Calculated properties

Formula, Space group, System, Method, Average volume per atom [Å^3/atom], expt.
ZnGeN₂, R3m, -, DFT-PBE, 12.0, ZnGeN2 (Pna21): volume 11.40 Å³/atom (diffraction)
monoclinic Cu₆Sn₅, -, -, DFT-PBEsol, 17.4, volume 17.78 Å³/atom (diffraction)
PbSnSe₂, R3̄m, at 4 GPa, DFT-PBE, 27.3, -
Ba₂SrTi₃O₉, Pmm2, -, SevenNet-l3i5+D3(BJ) (machine-learned potential), 12.7, -